First-principles data

- Nb5Fe (P4/mmm): SevenNet-l3i5 (machine-learned potential) (remark: without LO-TO splitting) highest Γ-point phonon frequency 207 1/cm
- Ti4AsN2S (P-6m2): MACE-MPA-0 (machine-learned potential) (remark: without LO-TO splitting) highest Γ-point phonon frequency 484 1/cm
- LaRu2Ge2 (I4/mmm): GGA-PBEsol room-temperature resistivity 17.5 micro-ohm cm
- ordered InP0.5As0.25Sb0.25 (P3m1), -3% biaxial strain in the (0001) plane, other dimensions held: vdW-DF2 E(ε) − E(0) 18.57 meV atom⁻¹, average in-plane stress (tensile positive) -3.265 GPa
- AlTaO4 (F-43m): PBE0-1/3 lowest zone-center optical phonon frequency (negative if imaginary) 61.67 1/cm
- MnRh2Al3 (P4/mmm), +3% biaxial strain in the (110) plane: HSE (remark: doubtful: the cells may be in different spin or electronic states, so their differences needn't come from the stated change) volume per atom 14.3 Å3/atom
- orthorhombic ZrMo2O8, +1.6% biaxial strain in the (001) plane: MACE-MPA-0 (machine-learned potential) volume per atom 20.5 Å3/atom; vs observed: unstrained ZrMo2O8 (Pmn21): volume = 17.87 Å³/atom (diffraction)
- CoW (Pm-3m): r²SCAN+SOC (remark: not the ground state) magnetic moment per atom 1.15 μ_B/atom